Au2InGa2Sn (P-4m2), (101) surface by r²SCAN+rVV10 => surface energy 0.8 J/m2
L12 NiPt3 (Pm-3m) by DFT (PBE) => formation energy -0.1 eV/atom
α-LiAlO2 (R-3m) by r2SCAN meta-GGA => density 3.42 g/cm³, energy above competing phases -83 meV/atom, cohesive energy 5.68 eV/atom [experiment: density = 3.41 g/cm³ (α)]
calcite calcium carbonate (R3̄c) by r2SCAN meta-GGA => volume 12 Å³/atom [experiment: volume = 12.22 Å³/atom (diffraction)]
AgPd₂Re₂ (P3̄m1) by r2SCAN meta-GGA => density 15.18 g/cm³, cohesive energy 5.25 eV/atom, states at Fermi level 0.755 per eV per atom
HfO2: monoclinic HfO2 with 2 Ti and 2 H added, and 2 Hf removed, structure 10733d by our DFT code (PBEsol) => energy from the start -0.91 eV
thallium hexachlorostannate (Fm3̄m) by r²SCAN+rVV10 => density 5.11 g/cm³, cohesive energy 3.09 eV/atom
Cu₂O with Li impurities at 10^16.6 cm⁻³, grown at 750 °C under conditions corresponding to 0.8 on a scale from anion-poor (0) to anion-rich (1) by VASP (PBEsol) => acceptor level 0.145 eV
TiSmO₃Cl (C2/m) by HSE06 hybrid DFT (remark: 4f levels left out) => computed least direct gap 5.01 eV
Br–Si–O–Si–NH₂ dimer configuration by DFT (PBE) => strain and crowding energy 0.18 eV per dimer, ionisation energy 4.84 eV
TiC on 1.8 nm HfO2 and 0.4 nm SiO2, cap plane with 1 Al, oxygen plane with 2 N, contact plane with 2 Hf and 2 Sc by VASP (PBE) => threshold voltage 0.0391 V, channel charge 14.1 10¹²/cm², effective work function 4.23 eV
Sc–V_O–Y complex (threefold O site) in 4-nm-thick HfO₂ on 3.35-nm-thick SiO₂ by VASP (PBEsol, Makov-Payne) => binding energy 1.62 eV, memory window 3.00 V, log10 of the retention time in s 5.65, log10 of the erase time in s -3.16
Rh₃In/Os(0001) (ε = −2%, T = 150 °C, p = 10000 Pa) by our DFT code (PBE) (remark: counted from water less hydrogen) => energy of adsorbed O 1.06 eV
BPSe₂S₂ (P4̄) by r²SCAN+rVV10 => volume 21 Å³/atom
Sc2O2S (P63/mmc) by r2SCAN meta-GGA => magnetic moment 0.0 μB/atom
tetragonal pentamolybdenum trisilicide (I4/mcm), (1 0 1) facet by DFT (PBE) => surface energy 2.3 J/m2
ZnO (R3m), (11-20) surface by learned potential, on a structure that it relaxed and DFT didn't => adsorption energy of OH by a learned potential, which relaxed the structure 1.74 eV
crystal of GeO₂ grown under hydrogen at 10^−0.5 bar, anion share 0.9 and a temperature of 1100 °C, with aluminum doping of 10^18.3 per cm³ by VASP (PBEsol with hybrid band edges) (remark: hydrogen from H2 or its compound with the anion, whichever gives it the lower chemical potential) => acceptor level 0.313 eV
Pa₃O₄N₂Cl (R3̄m) by DFT (PBE) => volume 15 Å³/atom
RhCrSb (Pnma) by r2SCAN meta-GGA => magnetic moment 0.0 μB/atom
Pt₂Th (I4/mmm) by r²SCAN+rVV10 => magnetic moment 0.0 μB/atom
spinel In₅CuS₈, (1 1 0) facet by the study of adsorption in HSE06+D4 (starting from r²SCAN+rVV10's structures) => adsorption energy of CO by HSE06+D4 -0.76 eV
Hf₄NaP₅ (I4/m), (0 0 1) facet by r2SCAN meta-GGA => work function 3.8 eV
BaSi2O5 (Pmn21), (010) surface by r²SCAN+rVV10 => surface energy 0.6 J/m2
Tl2HfS3 (P21/m) by r²SCAN+rVV10 => density 7.54 g/cm³, energy above competing phases -13 meV/atom, cohesive energy 4.61 eV/atom
ZrWTc2 (Fm-3m) by r²SCAN+rVV10 => magnetic moment 0.0 μB/atom
davemaoite (calcium metasilicate) (Pm3̄m) by r²SCAN+rVV10 => density 4.26 g/cm³, energy above competing phases 152 meV/atom, cohesive energy 6.28 eV/atom [experiment: density = 4.23 g/cm³ (perovskite, 298 K)]
PbPd₂Tb₂ (P4/mbm), (2 0 1) facet by RPBE => adsorption energy of N by RPBE -0.20 eV
beta-Cu₄BaS₃ by r2SCAN meta-GGA => computed band gap 0.2 eV
K4SnO4 (P-1) by r2SCAN meta-GGA => density 3.13 g/cm³, energy above competing phases -99 meV/atom, cohesive energy 3.68 eV/atom [experiment: density = 3.12 g/cm³]
Hg₃Te₂Br₂ (I2₁3) by r2SCAN meta-GGA => formation energy -0.4 eV/atom
LaNiAl (C2/m), (001) surface by RPBE => adsorption energy of whole N2 in RPBE -0.59 eV